## cadmium diarsenide (I4122, #98)
HSE06 results
formation enthalpy: -0.1 eV/atom
lab value: formation enthalpy -23.4 kJ/mol (emf of a molten-salt cell)

## TiSn2O4 (P42/mbc)
HSEsol results
calculated Eg: 1.9 eV
lab value: optical gap 1.5 eV (roughly, the onset of the photovoltage, at an unstated temperature, by surface photovoltage spectroscopy, on a powder)

## Ca2ZnAsN (P4/mmm)
r²SCAN+rVV10 results
bulk modulus: 80 GPa

## In5Cu2Ti4(001) surface (P2/m, #10)
r²SCAN results
specific surface energy: 1.2 J m-2